DFT results

We ran PBEsol+D3(BJ) on a two-dimensional crystal of bismuth selenide iodide (BiSeI) (space group P2_1/m, #11) (2L) and found that its CBM depth below vacuum is 4.68 eV. As measured, BiSeI (Pnma) has an electron affinity of 4.1 eV (film, UPS ionisation energy minus the measured optical gap).